At the G0W0 with spin-orbit coupling level, orthorhombic InSbSe (Pbam) shows a calculated band gap of 1.17 eV.

According to the study of a defect (r2SCAN, against HSE06's band edges), gold in an interstitial position in ferroelectric orthorhombic HfO$_2$ has a defect formation energy at mid-gap under the most favorable growth conditions of 7.37 eV and an energy to form the interstitial from its elemental reservoir at a mid-gap Fermi level of 7.37 eV.

At the PET-MAD level, the (10-17) surface of Pb4SnTe5 (R-3m) shows a non-dissociative H$_2$S adsorption energy for structures optimised and evaluated with a machine-learning interatomic potential of -0.46 eV.

At the r²SCAN level, hexagonal Ba$_3$Ge$_4$Ta$_6$O$_{26}$ (P$\bar{6}$2m) shows a net spin moment of 0.00 μB/atom.

According to a learned potential, trigonal Ba$_3$ZnNb$_2$O$_9$ (barium zinc niobium oxide) (P$\bar{3}$m1) (pair: Nb Zn) has a minimum MLIP antisite pair formation energy (cells relaxed with the MLIP, not with DFT) of 1.42 eV and a ΔE of the lowest-energy other atomic arrangement vs. the reference crystal by machine-learning force field (minimal cells, or any cell if clearly more stable than the reference, MLFF-relaxed and not DFT-relaxed) of 37 meV/atom.

According to r2SCAN+rVV10, zinc-blende ZnTe has an average volume per atom of 28.1 Å³/atom. As measured, it has a volume of 28.22 Å³/atom (diffraction).

According to r²SCAN, tetragonal La$_3$Co$_4$B$_4$N$_3$ (I4/mmm) has a shear modulus G of 84 GPa and a Young's modulus E of 218 GPa.

At the RPBE level, a (010)-oriented surface of orthorhombic La$_2$Ir$_3$Ge$_5$ (lanthanum iridium germanide) (Ibam) (remark: on (010), O next to La, H to Ir and La) shows an E$_a$(H$_2$O(g) dissociative adsorption, RPBE) of 0.03 eV, a RPBE energy barrier for H$_2$O dissociation from the molecularly adsorbed state of 0.57 eV, a DFT-RPBE transition state energy for dissociative chemisorption of H$_2$O of 0.032 eV and a final-state energy E$_{FS}$ for H$_2$O dissociation (adjacent fragments, RPBE) of -0.73 eV.

According to r²SCAN, orthorhombic YGe$_3$ (yttrium germanide) (Cmcm) has a net spin moment of 0.00 μB/atom.

At the r²SCAN level, orthorhombic La$_3$Pt$_4$Al$_4$ intermetallic (Immm) shows a net spin moment of 0.00 μB/atom.

At the r²SCAN level, cubic Hf$_2$ZrN$_4$ (hafnium zirconium nitride) (Fd$\bar{3}$m) shows an average volume per atom of 13.3 Å³/atom.

According to r²SCAN, trigonal Ba$_{24}$MoTe$_{15}$O$_{72}$ (P3m1) has a net spin moment of 0.00 μB/atom.

At the r2SCAN, with faces that a learned potential relaxed and DFT didn't level, BaAu2S2 (I41/amd) (face: (0 0 1)) shows a nanoparticle formation energy ΔE$_f$ at a size of 5 nm, using slab models relaxed only with a machine-learned interatomic potential of -0.971 eV atom⁻¹.

According to HSE, trigonal SrZn$_2$As$_2$ (strontium zinc arsenide) (P$\bar{3}$m1) has a calculated band gap of 1.19 eV.

According to r2SCAN+U, with HSE06's ε∞, orthorhombic NiTeO$_3$ (Pnma) has an ε(0) of 15.6.

At the r²SCAN level, a (10$\bar{1}$2)-oriented surface of trigonal Hf$_2$ZrC$_3$ (hafnium zirconium carbide) (P$\bar{3}$m1) (remark: on (10−12), with the saddle 0.42 eV below the gas) shows a r²SCAN barrier height E$_b$ for dissociative chemisorption of gaseous H$_2$O of 0.00 eV.